Calculated properties

Q: What does r2SCAN give for MnB₂ [P6/mmm] (at the lattice parameters of TiB₂)?
A: The magnetic moment is 1.05 μB per atom.
Measurements on unstrained MnB2 (AlB2 type, P6/mmm) find a saturation moment per atom of 0.0633 μB.

Task: estimate the PBEsol result for IrRhCo₂ [R3̄m].
Answer: density of states within about 0.2 eV of the Fermi level 1.391 states/eV per atom, mean Fermi velocity 3.569 10⁵ m/s, spin polarisation near the Fermi level -17.43 % and largest spin moment on one atom 1.742 μB

Task: estimate the PBEsol result for Sb2GaAs3 [P3m1].
Answer: volume 28.9 Å³ per atom

Q: What does PBE give for MgCd₃Zn₂S₆ [P3m1] (under biaxial strain of -1% in the (0001) plane)?
A: The strain normal to the (0001) plane is 0.723 %.

Q: What does GW (G0W0@PBE) give for MoSeTe [R3m] (+2.25% shear strain between [1-100] and [11-20])?
A: The computed smallest direct gap is 1.593 eV.

Task: estimate the PBEsol result for a two-dimensional crystal of Sn₄Se₄TeS₃.
Answer: electron affinity 5.29 eV

Q: What does PBE+D3(BJ) give for Ga2TeSe [P-6m2] (-2% uniaxial strain along [1-100])?
A: The lattice constant a is 3.883 Å, the lattice constant c is 16.30 Å, the density is 5.333 g/cm³, the mean distance to the nearest neighbour is 2.502 Å, the shortest distance from Te to its first shell of neighbours is 2.625 Å and the longest distance from Te to its first shell of neighbours is 2.634 Å.

Task: estimate the rev-vdW-DF2 result for rock-salt ZrN [Fm-3m].
Answer: density of states within about 0.2 eV of the Fermi level 0.335 states/eV per atom and mean Fermi velocity 10.14 10⁵ m/s

Task: estimate the PBE result for Sn₃GeO₈ [Cmmm] (+1% axial strain in the [010] direction).
Answer: hole mass (harmonic mean over directions) 1.570 m_e

Q: What does PBEsol give for Fe₃NiN [Pm3̄m] (-0.75% axial strain in the [110] direction) (remark: doubtful)?
A: The density of states at the Fermi level is 1.097 states/eV per atom.

Task: estimate the SCAN result for HfGeSiO6 [P2] (remark: doubtful).
Answer: hole mass (harmonic mean over directions) 2.585 m_e

Q: What does MACE-MPA-0 (machine-learned potential) give for Li₅PO [F4̄3m]?
A: The formation energy is -0.72 eV per atom.

Q: What does WC give for Al₃Co [Imm2]?
A: The density of states within about 0.2 eV of the Fermi level is 0.345 states/eV per atom and the mean Fermi velocity is 4.511 10⁵ m/s.

Task: estimate the PBE+U result for olivine NaMnPO₄ [Pnma].
Answer: lattice constant a 10.67 Å, lattice constant b 6.416 Å and lattice constant c 5.049 Å
Experimentally, it has a = 9.088, b = 6.904, c = 5.113 Å (diffraction, on the paper's own axes).

Q: What does SevenNet-l3i5 (machine-learned potential) give for Cs₂NaFeF₆ [Fm3̄m]?
A: The volume is 17.4 Å³ per atom.
In the lab, Cs2NaFeF6 (Fm-3m) shows a volume of 16.68 Å³/atom (diffraction).

Task: estimate the PET-OMat-S (machine-learned potential) result for Sn₅Ge₃Si₄ [P3m1].
Answer: volume 27.6 Å³ per atom

Task: estimate the PBE result for hexagonal MoP.
Answer: volume 14.5 Å³ per atom
In experiments on MoP (P-6m2), the volume is 14.35 Å³/atom (diffraction).

Task: estimate the PET-OMat-S (machine-learned potential) result for InGaP₂ [P3m1].
Answer: formation energy -0.29 eV per atom

Task: estimate the HSE03 result for Mg₂CrSeO₈ [Amm2] (at the lattice parameters of Mg₂CrWO₈).
Answer: computed band gap 3.56 eV

Task: estimate the r2SCAN result for CoInSn₂ [P6̄m2].
Answer: volume 21.9 Å³ per atom

Q: What does PBEsol give for GaScN₂ [P4/mmm]?
A: The lowest optical phonon at the zone centre (negative if imaginary) is 102.7 cm⁻¹.

Q: What does PET-OMat-S+D3(BJ) (machine-learned potential) give for Zn₂CdO₃ [Cmc2₁] (under biaxial strain of +3% in the (001) plane) (remark: without LO-TO splitting)?
A: The highest zone-center phonon is 496 cm⁻¹.

Task: estimate the PBE+D4 result for wurtzite BP.
Answer: hole mass (harmonic mean over directions) 0.371 m_e, shear modulus (Hill average) 171.9 GPa, Young's modulus (Hill average) 385.8 GPa, elastic constant C11 425.6 GPa and elastic constant C12 58.64 GPa
In the lab, BP (F-43m) shows a shear modulus of 136 GPa and a Young's modulus of 324 GPa.

Task: estimate the PET-OMat-S (machine-learned potential) result for L12 MnNi₃ [Pm3̄m] (under biaxial strain of +1% in the (111) plane).
Answer: volume 11.4 Å³ per atom
Measurements on unstrained MnNi3 (Pm-3m) find a volume of 11.60 Å³/atom (diffraction).